Crystal & Symmetry & Functional & Result & experiment \\
\hline
Li$_{2}$Ti$_{4}$O$_{9}$ & P$\bar{3}$c1 & r2SCANh & calculated least direct gap 4.43 eV; density 3.88 g/cm³; energy above competing phases 7 meV/atom & - \\
Li$_{3}$NbS$_{4}$ & P$\bar{4}$3m & HSE06 & calculated least direct gap 4.07 eV; calculated band gap with spin-orbit coupling 3.79 eV & - \\
beta-trisilicon tetranitride & P6$_{3}$/m & r2SCAN+rVV10 & calculated least direct gap 5.18 eV & Si3N4 (c (cubic), Fd-3m): band gap = 4.8 eV \\
ZnAlON & Pmc2$_{1}$ & HSE06 & calculated least direct gap 2.51 eV & - \\
Sr$_{3}$AsP & P2$_{1}$/c & r2SCAN & calculated least direct gap 0.94 eV & - \\
ScCrO3 & R3c & HSE06 & calculated least direct gap 4.62 eV & - \\
Ba$_{2}$S$_{3}$ & C2/c & r2SCAN & calculated least direct gap 2.45 eV & - \\
Gd2Ge2O7 & P1 & HSE06 & calculated least direct gap 5.21 eV & - \\
LiCaAlN$_{2}$ & P2$_{1}$/c & r2SCANh & calculated least direct gap 4.01 eV; density 2.99 g/cm³; energy above competing phases -24 meV/atom & - \\
GeO$_{2}$ (germanium(IV) oxide) & P$\bar{3}$1m & r2SCAN+U & calculated least direct gap 1.98 eV; calculated band gap with spin-orbit coupling 1.98 eV & GeO2 (amorphous): optical gap = 5.6 eV (absorption edge, fused glass); GeO2 (rutile, P42/mnm): band gap = 4.68 eV (10 K, optical absorption) \\
Ge(TeO3)2 & P21/c & HSE06 & calculated least direct gap 5.45 eV & - \\
Cu3ScSe3 & R-3 & HSE06 & calculated least direct gap 1.83 eV; calculated band gap with spin-orbit coupling 1.57 eV & - \\
tetragonal Rb2HgSnTe4 & I-42m & HSEsol & calculated least direct gap 1.67 eV; density 5.85 g/cm³; energy above competing phases -16 meV/atom & - \\
BaGa2B2O7 & Cmcm & r2SCAN & calculated least direct gap 4.89 eV & - \\
Cd$_{2}$ZnO$_{3}$ & Imm2 & HSE06 & calculated least direct gap 1.27 eV; calculated band gap with spin-orbit coupling 1.27 eV; density 6.37 g/cm³; energy above competing phases 40 meV/atom & - \\
Hg$_{4}$SeS$_{3}$ & P3$_{2}$21 & HSE06 & calculated least direct gap 2.05 eV & - \\
LiBa$_{3}$Ti$_{5}$Ta$_{3}$O$_{21}$ & Cmc2$_{1}$ & HSE06 & calculated least direct gap 3.86 eV & - \\
olivine-type Ca$_{2}$SiSe$_{4}$ & - & HSE06 & calculated least direct gap 3.46 eV & - \\
cristobalite-type boron orthophosphate & I$\bar{4}$ & HSE06 & calculated least direct gap 9.77 eV & - \\
SrZnF4 & I41/a & HSE06 & calculated least direct gap 7.61 eV & - \\
Cu2In2SiS6 & Cc & HSE06 & calculated least direct gap 1.69 eV & - \\
CdSb$_{2}$ & I4$_{1}$22 & HSE06 & calculated least direct gap 0.75 eV & - \\
As2S3O12 & P21/c & HSE06+D3 & calculated least direct gap 6.61 eV; density 3.10 g/cm³; energy above competing phases -17 meV/atom & - \\
Y$_{3}$InS$_{6}$ & R3 & r2SCAN & calculated least direct gap 2.50 eV & - \\